Calculated properties

Task: estimate the DFT (PBEsol) result for BaReO₃ [P6₃/mmc].
Answer: density 8.285 g/cm³, mean distance to the nearest neighbour 2.184 Å, lattice constant a 5.694 Å, lattice constant c 5.305 Å and mean distance from the Re site to its 6 nearest neighbours 2.017 Å

In the lab, Ga (complex, Cmce) shows a density of 5.91 g/cm³ (298 K).
Task: estimate the PBE+D3(BJ) result for gallium [Fmmm].
Answer: density 6.227 g/cm³, mean distance to the nearest neighbour 2.679 Å, lattice constant a 3.870 Å, lattice constant b 3.905 Å, lattice constant c 9.842 Å and mean distance from the Ga site to its 3 nearest neighbours 2.726 Å

Q: What does DFT (PBE) give for HfZrGe₂O₈ [Pm]?
A: The density is 6.630 g/cm³, the mean distance to the nearest neighbour is 1.962 Å, the lattice constant a is 4.660 Å, the lattice constant b is 3.110 Å, the lattice constant c is 9.383 Å and the β of the conventional cell is 90.04 °.

In the lab, Bi2S3 (bismuthinite, Pnma) shows a density of 6.78 g/cm³ (natural mineral).
Q: What does DFT (LDA) give for Bi2S3 [R-3]?
A: The density is 6.152 g/cm³, the mean distance to the nearest neighbour is 2.774 Å, the lattice constant a is 6.943 Å, the lattice constant c is 19.95 Å and the mean distance from the Bi site to its 6 nearest neighbours is 2.790 Å.

In experiments on Si (diamond, Fd-3m), the density is 2.329 g/cm³ (300 K).
Task: estimate the DFT (PBE) result for β-tin Si [I41/amd].
Answer: density 3.037 g/cm³, mean distance to the nearest neighbour 2.494 Å, lattice constant a 4.808 Å, lattice constant c 2.657 Å and shortest distance from Si to another atom 2.494 Å

Q: What does DFT (PBEsol) give for AgGaTeSe [Pm]?
A: The density is 7.187 g/cm³, the mean distance to the nearest neighbour is 2.653 Å, the lattice constant a is 4.078 Å, the lattice constant b is 3.986 Å, the lattice constant c is 10.92 Å and the β of the conventional cell is 90.45 °.

Task: estimate the DFT (r2SCAN) result for Ta₂AgCu₃ [P3m1].
Answer: density 12.12 g/cm³, mean distance to the nearest neighbour 2.682 Å, lattice constant a 2.782 Å, lattice constant c 13.49 Å and mean distance from the Ta site to its 12 nearest neighbours 2.809 Å

Measurements on Ge2SbInTe5 (trigonal, P-3m1) find a density of 6.4356 g/cm³ (X-ray density from lattice parameters).
Task: estimate the rev-vdW-DF2 result for Ge₂SbInTe₅ [P3m1].
Answer: density 6.356 g/cm³, mean distance to the nearest neighbour 2.969 Å, lattice constant a 4.271 Å, lattice constant c 16.86 Å and mean distance from the In site to its 6 nearest neighbours 3.028 Å

Experiment gives InSb (F-43m) a density of 5.775 g/cm³ (298 K). Experiment gives InSb (P63mc) a = 4.571, c = 7.522 Å (nanostructure, X-ray diffraction).
Task: estimate the DFT (LDA) result for wurtzite InSb [P63mc].
Answer: density 5.834 g/cm³, mean distance to the nearest neighbour 2.794 Å, lattice constant a 4.554 Å, lattice constant c 7.498 Å and mean distance from the Sb site to its 4 nearest neighbours 2.796 Å

Task: estimate the DFT (PBEsol) result for silver hydride [P6₃mc].
Answer: density 8.334 g/cm³, mean distance to the nearest neighbour 1.916 Å, lattice constant a 3.149 Å, lattice constant c 5.052 Å and mean distance from the Ag site to its 4 nearest neighbours 1.917 Å

Q: What does DFT (PBE) give for ScAlN₂ [Pna2₁]?
A: The density is 3.356 g/cm³, the mean distance to the nearest neighbour is 1.947 Å, the lattice constant a is 5.784 Å, the lattice constant b is 6.790 Å, the lattice constant c is 5.037 Å and the shortest distance from Al to another atom is 1.891 Å.

Task: estimate the DFT (PBE) result for TaTi₃Si₄ [Pm].
Answer: density 6.045 g/cm³, mean distance to the nearest neighbour 2.492 Å, lattice constant a 5.018 Å, lattice constant b 3.673 Å, lattice constant c 6.512 Å and β of the conventional cell 90.10 °